DFT results

crystal; symmetry; system; functional; remark; result; expt.
bilayer Ruddlesden-Popper Sr₃Mo₂O₇; -; -; WC; -; density of states within about 0.4 eV of the Fermi level 0.370 states/eV per atom; -
BiSb3Se6; -; sheet; HSE06@PBE; -; ionization potential 5.72 eV; -
Pb2ZrTiO6; P4/mmm; -; LDA; doubtful; mean electron effective mass 0.73 electron masses; -
YAlO3; R32; -; SevenNet-l3i5+D3(BJ) (machine-learned potential); -; formation energy -3.17 eV per atom; YAlO3 (perovskite, Pnma): formation enthalpy -1813.4 kJ/mol (298 K)
BN; P-6m2; P-6m2 symmetry prior to optimization; r2SCAN; -; computed smallest direct gap 5.128 eV; BN (hexagonal layered, P63/mmc): smallest direct gap 6.36 eV (film, 300 K, photocurrent excitation spectroscopy)
Sr₅Fe₂MoO₁₀; I4/mmm; -; PBE+U; -; formation energy -2.47 eV per atom; -
Ni2Bi3; P-3m1; -; PET-OMat-S (machine-learned potential); without LO-TO splitting; highest zone-center phonon frequency 147 cm⁻¹; -
In₂Ga₂SbBi₃; Pm; (001) in-plane biaxial strain of -2.4%; PBEsol; -; volume 26.6 Å³ per atom; -
RuNb₂CN₂; C2/m; at 8 GPa; PBE; -; density of states within about 0.4 eV of the Fermi level 0.426 states/eV per atom; -
ordered PbS₀.₅Se₀.₅; Fd-3m; -; PBEsol; doubtful: it includes the strain energy of another functional's geometry; formation energy -0.54 eV per atom; -
Eu₂Au₅C₄; Fmmm; -; PBE+U; -; formation energy 0.94 eV per atom; -
YGaAl₂N₄; P-42m; -; r2SCAN; -; hole mass (harmonic mean over directions) 1.545 m_e; -
NiAs-type PtSn; P6₃/mmc; -; optB88-vdW; -; lowest optical phonon at the zone centre (negative if imaginary) 63.59 cm⁻¹; -
GaY2As3; Cmcm; at 6 GPa; PBE; -; volume 25.6 Å³ per atom; -
V3FeSi4; R3; -; MACE-MPA-0 (machine-learned potential); -; volume 12.6 Å³ per atom; -
rock-salt TiN; -; +3% strain along [001], no Poisson relaxation; PET-OMat-S (machine-learned potential); -; lowest optical phonon at the zone centre (negative if imaginary) 411.2 cm⁻¹; -